Calculated properties

[optB88-vdW] monoclinic Sc4SbTeSeS [P2/m]: electronic density of states near the Fermi level (within about 0.2 eV) = 0.532 states/eV per atom
[DFT (LDA)] rhombohedral Sc3GaSe3S3 [R3] (remark: doubtful: it includes the strain energy of another functional's geometry): ΔH_f = -1.5 eV atom⁻¹
[DFT-PBEsol] tetragonal ZrTiPd2 [P4/mmm], -1% (001) biaxial strain: electronic density of states near the Fermi level (within about 0.2 eV) = 0.986 states/eV per atom, Fermi velocity averaged over the Fermi surface = 3.566 10⁵ m/s, energy difference ΔE with respect to the unstrained lattice = 1.379 meV per atom, half-trace of the in-plane stress tensor (compression negative) = -1.069 GPa
[DFT-HSE06] tetragonal Zn2PbSe4 [I-4], in the unit cell of Zn2SnSe4: theoretical bandgap = 0.9 eV
[CHGNet 0.3.0 (machine-learned potential)] BaTiV2O8 [P-3m1] (remark: without LO-TO splitting): ω_max(Γ) = 879 cm⁻¹
[PET-OMat-S (machine-learned potential)] tetragonal Cu2AgSb [P4/mmm] (remark: without LO-TO splitting): ω_max(Γ) = 157 cm⁻¹
[SevenNet-0 (machine-learned potential)] orthorhombic Co7LiCu4 [Pmm2]: bulk modulus = 142 GPa
[DFT (LDA)] orthorhombic Ca2SiTe4 [Imma], ordered Imma structure with 62% unlike-atom pairs: theoretical bandgap = 0.0 eV
[DFT-PBEsol] monoclinic Pb2MgZnTe4 [Pm]: mean atomic volume = 36 Å³/atom
[MVS] tetragonal LaTeSe2O [P4/nmm], (001)-plane biaxial strain: +2.25%, cell clamped out of plane: electronic density of states near the Fermi level (within about 0.2 eV) = 0.166 states/eV per atom
[optB88-vdW] Mg2V2O7 [C2/m]: ΔH_f = -3.0 eV atom⁻¹ [experimental value: Mg2V2O7 (P-1): formation enthalpy = -2835 kJ/mol (298 K, Kubaschewski's thermochemical tables)]
[r2SCAN+D3(BJ)] C10H2I2O2S2 [P21/c], at 4.5 GPa: hole effective mass m_h* harmonically averaged over directions = 1.514 m₀